DFT results

trigonal KLiBeTe2 (space group P3m1) by DFT (PBEsol) → formation enthalpy -0.69 eV/atom
tetragonal AlGa2PBi2 (space group I-4m2) by SevenNet-l3i5 (machine-learned potential) → formation enthalpy -0.04 eV/atom
rhombohedral strontium zincate (space group R-3m) by r²SCAN+D4 → formation enthalpy -2.20 eV/atom
orthorhombic Cd2HgZnSe3S (space group Pmm2) by PBEsol+D3(BJ) → formation enthalpy -0.47 eV/atom
hexagonal TaAu2 (space group P6_3/mmc) by PET-OMat-S (machine-learned potential) → formation enthalpy 0.09 eV/atom
tetragonal Mg6AlGe (space group P4/mmm) by PET-OMat-S (machine-learned potential) → formation enthalpy -0.02 eV/atom
hexagonal Y2Au2Te (space group P-6m2) by HSE06 hybrid DFT → formation enthalpy -1.03 eV/atom
monoclinic Hf2TaNbSiGe (space group C2/c) by DFT-LDA (remark: doubtful: it includes the strain energy of another functional's geometry) → formation enthalpy -0.67 eV/atom
tetragonal Mg2Sc2N2SO (space group I4/mmm) by RPA@r²SCAN → formation enthalpy -1.98 eV/atom
trigonal Mg2YLu2In (space group P3m1) by DFT-LDA → formation enthalpy -0.23 eV/atom
hexagonal dinickel phosphide by DFT (PBEsol) → formation enthalpy -0.56 eV/atom [measured: formation enthalpy = -44 kcal/mol, or -0.636 eV/atom (298 K)]
monoclinic InGaAt6 (space group C2) by vdW-DF-cx (remark: doubtful: it includes the strain energy of another functional's geometry) → formation enthalpy -0.45 eV/atom
orthorhombic CdZnGeO4 (space group Pmc2_1) by HSE06 hybrid DFT (remark: doubtful: it relaxed to a cell whose proportions differ from the given one's by over 8%) → formation enthalpy -1.35 eV/atom
tetragonal dirubidium sulfide (space group P4_2/mnm) by HSE06 hybrid DFT → formation enthalpy -0.99 eV/atom [measured: Rb2S (Fm-3m): formation enthalpy = -362 kJ/mol (298 K, thermochemical tables)]
rhombohedral In4GaP2As3 (space group R3m) by r²SCAN+D3(BJ)-ATM (remark: doubtful: it includes the strain energy of another functional's geometry) → formation enthalpy -0.37 eV/atom
hexagonal Al2NiSi (space group P6_3/mmc) by r²SCAN+rVV10 → formation enthalpy -0.10 eV/atom
triclinic diantimony trisulfide (space group P-1) by rVV10 → formation enthalpy -0.34 eV/atom [measured: Sb2S3 (Pnma): formation enthalpy = -141.8 kJ/mol (298 K)]
tetragonal ScZr2Al (space group I4/mmm) by HSE06 hybrid DFT (remark: doubtful: it includes the strain energy of another functional's geometry) → formation enthalpy -0.25 eV/atom
monoclinic Mg2CdTeSe2 (space group P2_1) by PET-OMAD-S (machine-learned potential) → formation enthalpy -0.88 eV/atom
tetragonal PdPb2 (space group I4/mcm) by DFT (PBEsol) → formation enthalpy -0.22 eV/atom
tetragonal Ni2CuIn (space group P4/mmm) by HSE06 hybrid DFT (remark: doubtful: it includes the strain energy of another functional's geometry) → formation enthalpy -0.09 eV/atom
tetragonal HfZr2 (space group I4/mmm) by vdW-DF2 → formation enthalpy 0.04 eV/atom
orthorhombic Al3B2As5 (space group Imm2) by HSE06 hybrid DFT → formation enthalpy -0.26 eV/atom
monoclinic CaMgFe4O6 (space group C2/m) by DFT (PBEsol) → formation enthalpy -1.51 eV/atom
tetragonal BeMg3Te4 (space group I-42m) by MS-B86bl → formation enthalpy -0.78 eV/atom
rhombohedral SnHfO3 (space group R-3c) by r2SCAN meta-GGA → formation enthalpy -2.59 eV/atom
orthorhombic PtAu2 (space group Cmcm) by rSCAN (remark: doubtful: it includes the strain energy of another functional's geometry) → formation enthalpy 0.05 eV/atom
orthorhombic Y2Zr2Ir4AlGa (space group C222) by DFT (PBEsol) → formation enthalpy -0.77 eV/atom
PbCdSn2Se4 (space group Pmmm) by DFT-LDA → formation enthalpy -0.42 eV/atom
IrBiTe (space group P213) by r2SCAN meta-GGA → formation enthalpy -0.30 eV/atom
L12 TaIr3 by TM → formation enthalpy -0.68 eV/atom
rhombohedral Au2In2SnSb (space group R3m) by PET-OMat-S (machine-learned potential) → formation enthalpy -0.16 eV/atom